Simulation summary

When Mg3Cd4HgSe8 [#6] ((010) in-plane biaxial strain of +2%) is calculated with B3LYP, the computed Eg^dir is 2.064 eV. We ran PBE+D3 on Al3AsSb2 [#119] and found that its lowest zone-center optical phonon frequency (negative if imaginary) is 63.55 cm^-1. We ran DFT-PBE on CuAu-I ordered InGaAs2 (-1.5% uniaxial deformation along [110]) and found that its unit-cell parameter a is 4.196 Å, its unit-cell edge length c is 6.021 Å, its density is 5.239 g cm⁻³, its mean nearest-neighbour distance is 2.552 Å, its shortest In–neighbor distance in the first coordination shell is 2.647 Å and its longest In bond length in the first coordination shell is 2.647 Å. When GaAlN2 [R3m] (+2% biaxial strain in the (0001) plane) is calculated with PET-MAD-S 1.6 (machine-learned potential), the strain energy is 12.72 meV atom⁻¹ and the average in-plane stress (tensile positive) is 9.014 GPa. We ran DFT-PBEsol on EuTiO2S [P4/mmm] and found that its formation enthalpy is -2.60 eV atom⁻¹. We ran WC on HfCrN2 [P-3m1] and found that its electronic density of states near the Fermi level (within about 0.2 eV) is 0.336 states/eV per atom, its mean magnitude of the group velocity on the Fermi surface is 3.476 10⁵ m/s, its spin polarization around the Fermi energy is 27.25 % and its max. atomic spin moment ms is 2.161 μ_B. We ran PW91 on MgScGaSnN4 [#6] ((100) in-plane biaxial strain of +1.2%) and found that its strain energy is 2.900 meV atom⁻¹ and its average in-plane stress (tensile positive) is 2.608 GPa. When Nb2C [P-3m1] (-1% biaxial strain in the (0001) plane) is calculated with DFT-PBEsol, the atomic volume is 13.6 Å^3/atom. When MgCoO2 [P3m1] is calculated with PET-OMat-S (machine-learned potential) (remark: not the ground state), the GH is 35.44 GPa, the polycrystalline Young's modulus (Hill) is 96.73 GPa, the elastic stiffness constant C11 is 176.9 GPa, the elastic stiffness constant C12 is 106.8 GPa, the elastic stiffness constant C13 is 92.38 GPa and the elastic stiffness constant C33 is 144.6 GPa. When wurtzite magnesium telluride [#186] ((10-10) in-plane biaxial strain of +3%) is calculated with r²SCAN+SOC, the electron effective mass m* is 0.19 m_e. When Ti3Mn3InSb [#38] ((001) in-plane biaxial strain of +1.6%) is calculated with DFT-PBEsol (remark: doubtful), the electronic density of states near the Fermi level (within about 0.2 eV) is 0.843 states/eV per atom, the spin polarization around the Fermi energy is -13.27 %, the max. atomic spin moment ms is 2.526 μ_B, the strain energy is 4.687 meV atom⁻¹ and the average in-plane stress (tensile positive) is 3.239 GPa. We ran PET-MAD-S 1.6 (machine-learned potential) on Ba3ZrTi2O9 [#123] ((001) in-plane biaxial strain of -1%) and found that its strain energy is 2.938 meV atom⁻¹ and its average in-plane stress (tensile positive) is -3.566 GPa. We ran PET-MAD-S 1.6 (machine-learned potential) on Ca2MoWO8 [#82] and found that its bulk modulus B0 is 85 GPa. We ran GW (G0W0@PBE) on MgZnO2 [#156] ((0001) in-plane biaxial strain of +0.5%) and found that its computed Eg^dir is 3.699 eV. Measurements on MgZnO2 (alloy, P63mc) find a band gap of 4.5 eV (film). We ran DFT-PBEsol on PbGe2C [#160] ((11-20) in-plane biaxial strain of +1.6%) and found that its electronic density of states near the Fermi level (within about 0.2 eV) is 0.133 states/eV per atom, its strain energy is 4.761 meV atom⁻¹ and its average in-plane stress (tensile positive) is 2.296 GPa. When YAgCr3O8 [#156] is calculated with PBE+U, the max. atomic spin moment ms is 2.510 μ_B. We ran non-SCC DFTB+LJ (tight binding) on a sheet of MoS2 (+3% uniaxial strain along a shortest lattice vector) and found that its computed electronic band gap is 1.03 eV. When VSn2S6 [#164] (+3% uniaxial deformation along [0001]) is calculated with rev-vdW-DF2, the unit-cell parameter a is 3.558 Å, the unit-cell edge length c is 17.78 Å, the density is 4.095 g cm⁻³, the mean nearest-neighbour distance is 2.519 Å, the shortest Sn–neighbor distance in the first coordination shell is 2.561 Å and the longest Sn bond length in the first coordination shell is 2.562 Å. When lutetium orthoniobate [#115] is calculated with DFT-PBEsol (remark: doubtful), the electron effective mass m* is 0.59 m_e. When ZrGeSiO6 [P2] is calculated with DFT-PBEsol (remark: doubtful: it includes the strain energy of another functional's geometry), the formation enthalpy is -2.55 eV atom⁻¹. When Si4Ge3Sn [#6] ((001) in-plane biaxial strain of +2%) is calculated with GFN1-xTB (tight binding), the atomic volume is 24.5 Å^3/atom. When lanthanum yttriate [#156] is calculated with DFT-HSE06, the computed Eg^dir is 6.001 eV. When B2 ZrCu ((001) in-plane biaxial strain of +1.5%) is calculated with DFT-r2SCAN, the electronic density of states near the Fermi level (within about 0.2 eV) is 1.382 states/eV per atom, the mean magnitude of the group velocity on the Fermi surface is 2.924 10⁵ m/s, the strain energy is 1.081 meV atom⁻¹ and the average in-plane stress (tensile positive) is 0.928 GPa. When GaB3N2P2 [R3m] is calculated with vdW-DF-C09, the directional harmonic mean hole mass ⟨1/mh*⟩⁻¹ is 0.408 m_e. When AuO2F6 [P-1] is calculated with r²SCAN+rVV10 (remark: doubtful: the average over energy may be far from the value at the Fermi level itself, and can even change the other way), the electronic density of states near the Fermi level (within about 0.2 eV) is 0.719 states/eV per atom. We ran DFT-HSE06 on Ba2Al4AsP3 [#4] (-1.5% uniaxial deformation along [100]) (remark: doubtful: it includes the strain energy of another functional's geometry) and found that its strain energy is 0.121 meV atom⁻¹. When WMoSe4 [#187] ((0001) plane strained biaxially by +2%, remaining dimensions unchanged) is calculated with DFT (LDA) (remark: doubtful), the electron effective mass m* is 0.55 m_e. When GaAl3P3As [#8] ((001) in-plane biaxial strain of -1%) is calculated with DFT-PBE, the directional harmonic mean hole mass ⟨1/mh*⟩⁻¹ is 0.276 m_e. We ran PW91 on Ag2S [Cmcm] (-1.6% biaxial strain in the (001) plane) (remark: doubtful: it relaxed to a cell whose proportions differ from the given one's by over 8%) and found that its strain energy is 3.416 meV atom⁻¹ and its average in-plane stress (tensile positive) is -1.557 GPa. We ran DFT-PBEsol on TiVO4 [#30] ((100) in-plane biaxial strain of -3.6%) and found that its net spin moment is 0.17 μB per atom. We ran DFT-PBEsol on Ga2AlSb3 [P3m1] and found that its density is 5.105 g cm⁻³, its mean nearest-neighbour distance is 2.650 Å, its unit-cell parameter a is 4.340 Å, its unit-cell edge length c is 10.60 Å and its ⟨d⟩ from the Sb site to its 4 NNs is 2.655 Å. When Si2CO6 [#5] is calculated with PBE0@PBE, the computed Eg^dir is 9.196 eV.